[RPBE] zinc-blende ZnSe (space group F-43m), -2% biaxial strain in the (001) plane: energy relative to the unstrained cell = 3.978 meV/atom, mean in-plane stress, positive in tension = -1.289 GPa
[r²SCAN+D3(BJ)] hcp La (space group P63/mmc), -1.2% uniaxial strain along [11-20]: density of states within about 0.2 eV of the Fermi level = 1.800 states/eV per atom, mean Fermi velocity = 3.685 10⁵ m/s, energy relative to the unstrained cell = 0.678 meV/atom, uniaxial stress, positive in tension = -0.450 GPa
[GGA-PBE] monoclinic Sn4SiGeN8 (space group Pm, monoclinic): volume = 15.2 Å³/atom
[mBJ] beta-Y2Si2O7 (space group C2/m): calculated smallest direct gap = 6.861 eV
[PET-OMAD-S+D3(BJ) (machine-learned potential)] Cd2AsI (space group P3m1), +3% shear strain between [0001] and [1-100] (remark: without LO-TO splitting): highest zone-center phonon frequency = 226 cm-1
[PET-OMAD-S (machine-learned potential)] rhombohedral calcium hexafluoroplatinate(IV) (space group R-3, rhombohedral): volume = 15.3 Å³/atom; vs expt.: volume 14.64 Å³/atom (diffraction)
[MACE-MPA-0 (machine-learned potential)] tetragonal Y4Sb2O (space group I4/mmm, tetragonal): shear modulus (Hill average) = 31.08 GPa, Young's modulus (Hill average) = 82.19 GPa, elastic constant C11 = 142.6 GPa, elastic constant C12 = 59.43 GPa, elastic constant C13 = 48.72 GPa, elastic constant C33 = 104.7 GPa
[rSCAN] NiSnV2O8 (space group C2/m) (remark: doubtful: it includes the strain energy of another functional's geometry): formation energy = -2.16 eV/atom
[PET-OMAD-S (machine-learned potential)] ScSbSeTe2, 2D sheet, in-plane strain: -2.4%, biaxial: lowest optical phonon at the zone centre (negative if imaginary) = 45.91 cm⁻¹
[LDA] Bi2MnAlO6 (space group P4/mmm) (remark: doubtful): net magnetic moment = 0.27 μB/atom
[GGA-PBEsol] cubic Ni2AuGe (space group Fm-3m, cubic), at p = 3 GPa: density of states within about 0.2 eV of the Fermi level = 0.554 states/eV per atom, mean Fermi velocity = 6.053 10⁵ m/s
[LDA] VNbCN (space group P3m1), +3% biaxial strain in the (0001) plane: volume = 9.8 Å³/atom